First-principles data

* Sr$_{2}$KAsI$_{2}$ [P$\bar{6}$m2, no. 187]: SCAN calculated bandgap energy 1.33 eV
* InSc$_{2}$Y$_{3}$N$_{6}$ [P2/m, no. 10], -0.75% uniaxial deformation along [100]: PW91 calculated bandgap energy 0.54 eV
* ZrGeO$_{4}$ [Cmmm, no. 65]: HSE06@PBE calculated bandgap energy 3.23 eV
* Co$_{2}$Zr [Fd$\bar{3}$m, no. 227], +0.5% (001) biaxial strain: DFT-LDA calculated bandgap energy 0.00 eV
* 51R-SiC, +0.5% (0001) biaxial strain: r2SCAN meta-GGA calculated bandgap energy 2.37 eV [observed: unstrained SiC (4H, P63mc): band gap 3.23 eV (indirect)]
* rutile FeF2 [P42/mnm]: HSE06 hybrid DFT calculated bandgap energy 3.58 eV
* NbTaO$_{5}$ [Pmc2$_{1}$, no. 26]: LDA+U calculated bandgap energy 2.61 eV
* LiBiHfZrO6 [F-43m], at 9 GPa: HSE06 hybrid DFT calculated bandgap energy 2.28 eV
* Zn$_{2}$MgO$_{3}$ [P3m1, no. 156], +3% (0001) biaxial strain: HSE06@PBE calculated bandgap energy 2.93 eV [observed: Zn2MgO3 (alloy, P63mc): band gap 3.99 eV (film, optical transmission)]
* Cd$_{3}$S$_{2}$Se [P3m1, no. 156]: HSE06@PBE calculated bandgap energy 1.47 eV
* Cr$_{3}$Mo$_{3}$Si$_{2}$ [R32, no. 155], -3% uniaxial deformation along [0001]: GGA-PBEsol calculated bandgap energy 0.00 eV
* TaC [P$\bar{6}$2m, no. 189], cell parameters taken from TaN: vdW-DF-cx calculated bandgap energy 0.00 eV
* NaNi4Sb12 [Im-3]: r2SCAN+rVV10 calculated bandgap energy 0.00 eV
* Ta$_{2}$Ti$_{2}$Si$_{3}$Ge [Pmm2, no. 25]: GGA-PBEsol calculated bandgap energy 0.00 eV
* Ga$_{5}$P$_{2}$As$_{2}$Sb [I$\bar{4}$m2, no. 119]: TPSS calculated bandgap energy 0.66 eV
* NbMoO5 [Amm2]: GGA-PBEsol calculated bandgap energy 0.00 eV